Ca1 Ga1 Ge1 Rh3 [P-6m2]; N12; enthalpy of formation -0.70 eV per atom
Cl1 K2 O6 Sc1 [Fm-3m]; MACE-MPA-0 (machine-learned potential); enthalpy of formation -1.03 eV per atom
F1 H3 Na4 [I4/mmm]; HSE06; enthalpy of formation -0.87 eV per atom
D019 MoCo3 [P63/mmc]; PBEsol; enthalpy of formation -0.10 eV per atom; vs experimental value: formation enthalpy = -21.2 kJ/mol (298 K, solid-electrolyte emf data)
CuPd2In3 [P4/mmm]; SG4; enthalpy of formation -0.35 eV per atom
Al2 Mo3 Nb3 [Pmm2]; PBEsol; enthalpy of formation -0.22 eV per atom
LiPbAs [P4/nmm]; PBEsol; enthalpy of formation -0.34 eV per atom
ordered Hg0.2Zn0.8S0.6Se0.4 [R3m]; PET-OMAD-S (machine-learned potential); enthalpy of formation -0.62 eV per atom
Ba3Ca [Fm-3m]; PBEsol; enthalpy of formation 0.02 eV per atom
ordered ScSb0.2P0.8 [Immm]; OFR2 (remark: doubtful: it includes the strain energy of another functional's geometry); enthalpy of formation -1.45 eV per atom
Fe1 Pd1 Sc2 [P4/mmm]; MACE-MPA-0 (machine-learned potential); enthalpy of formation -0.53 eV per atom
Co1 Lu6 Ni4 Rh1 [I4/mmm]; MACE-MPA-0 (machine-learned potential); enthalpy of formation -0.53 eV per atom
ordered Ga2Sb0.5As0.5Bi [I-4]; WC; enthalpy of formation -0.07 eV per atom
Br4 Pb1 Sr1 [P4/mmm]; r2SCAN; enthalpy of formation -1.85 eV per atom
Ca1 Co1 H6 Li1 [F-43m]; PET-OMat-S+D3(BJ) (machine-learned potential); enthalpy of formation -0.49 eV per atom
ordered Hg0.2Cd0.8S0.2Te0.8 [R3m]; PBEsol; enthalpy of formation -0.36 eV per atom
In2 La3 Si1 [P-3m1]; optPBE-vdW; enthalpy of formation -0.52 eV per atom
Hf8Rh2AgAu [I4/mmm]; PBEsol; enthalpy of formation -0.45 eV per atom
Al1 Cd1 La2 [P4/mmm]; PET-OMat-S (machine-learned potential); enthalpy of formation -0.36 eV per atom
Cl2 F1 Lu1 [C2/c]; PBEsol; enthalpy of formation -2.85 eV per atom
Al3 V2 [C2/m]; PBEsol; enthalpy of formation -0.23 eV per atom
Ta5 W1 [C2/m]; PET-MAD-S 1.6 (machine-learned potential); enthalpy of formation -0.03 eV per atom
Ta3Al5 [Cmmm]; r2SCAN; enthalpy of formation -0.27 eV per atom
Hf1 O3 Pb1 [C2/m]; r²SCAN+rVV10; enthalpy of formation -2.78 eV per atom
VPd [Pmma]; HSE06; enthalpy of formation -0.18 eV per atom
Hf1 La1 O6 Ta1 [P42nm]; TM (remark: doubtful: it includes the strain energy of another functional's geometry); enthalpy of formation -3.28 eV per atom
Al3 B1 N1 P3 [Pmm2]; PBEsol; enthalpy of formation -0.40 eV per atom
ordered In0.2Ga0.4Al0.4P [I-4m2]; BLYP+D3(BJ) (remark: doubtful: it includes the strain energy of another functional's geometry); enthalpy of formation -0.52 eV per atom
KLaZr2O6 [Imm2]; BEEF-vdW; enthalpy of formation -3.26 eV per atom
WTa2Mo3 [Cmm2]; r2SCAN; enthalpy of formation -0.04 eV per atom
ordered LaHf0.25Zr0.75Ge [C2/m]; HSE06; enthalpy of formation -0.70 eV per atom
F6 Ni2 Sr1 [P-31m]; PBEsol; enthalpy of formation -2.40 eV per atom